First-principles data

At the HSE06 hybrid DFT level, cubic Zn₂P (#225) shows a calculated band gap of 0.00 eV.

At the HSE06 hybrid DFT level, hexagonal Cr₂AlB (#194) shows a volume of 11.1 Å³/atom.

At the DFT-LDA level, Mn2Fe3 (Fmmm) shows a density of states within about 0.2 eV of the Fermi level of 1.226 states/eV per atom, a spin polarisation near the Fermi level of 50.16 % and a largest spin moment on one atom of 2.337 μB.

In experiments on Al2Se3 (defect wurtzite, P63mc), the band gap is 3.1 eV (300 K). At the HSE06 hybrid DFT level, orthorhombic Al₂Se₃ (#44) shows a calculated smallest direct gap of 2.492 eV.

Experimentally, MgTe (F-43m) at ambient pressure has a band gap of 3.5 eV (quoted in the Experimental column of Table 1). At the optB88-vdW level, MgTe (P42/mnm) (at 0.5 GPa) shows a calculated smallest direct gap of 2.120 eV.

At the N12 level, orthorhombic Ga₂InAsSb₂ (#44) (+1.5% uniaxial strain parallel to [001]) (remark: without LO-TO splitting) shows a highest zone-center phonon frequency of 227 cm-1.

At the r2SCAN meta-GGA level, rhombohedral Cd₄HgS₃Te₂ (#160) ([112̄0], [11̄00] shear strain component = +4.5%) shows an energy relative to the unstrained cell of 3.179 meV/atom and a shear stress of 0.797 GPa.

According to DFT (PBEsol), monoclinic MgCdS₂ (#12) has a calculated band gap of 1.28 eV.